- rock-salt NbC in Fm-3m: GGA-PBEsol density of states within about 0.2 eV of the Fermi level 0.360 states/eV per atom, mean Fermi velocity 8.181 10⁵ m/s, shear modulus (Hill average) 220.8 GPa, Young's modulus (Hill average) 539.0 GPa, elastic constant C11 721.3 GPa, elastic constant C12 122.0 GPa; vs lab value: shear modulus = 198 GPa (room-temperature experiment of Brown et al. 1966), Young's modulus = 580 GPa, C11 = 620 GPa (rock salt, single crystal), C12 = 200 GPa (rock salt, single crystal)
- HgSiBi<sub>2</sub> in P3m1, lattice parameters set to CdSiBi<sub>2</sub> values: r²SCAN+rVV10 density of states within about 0.2 eV of the Fermi level 0.476 states/eV per atom, mean Fermi velocity 4.792 10⁵ m/s
- Nb-Mo-Pt compound NbMoPt<sub>6</sub> in P-6m2: r²SCAN+rVV10 density of states within about 0.2 eV of the Fermi level 0.533 states/eV per atom
- chromium iron boride CrFeB<sub>8</sub> in P2/m, (001)-plane biaxial strain: +2.4%, cell clamped out of plane: GGA-PBE (remark: doubtful: the average over energy may be far from the value at the Fermi level itself, and can even change the other way) density of states within about 0.2 eV of the Fermi level 0.176 states/eV per atom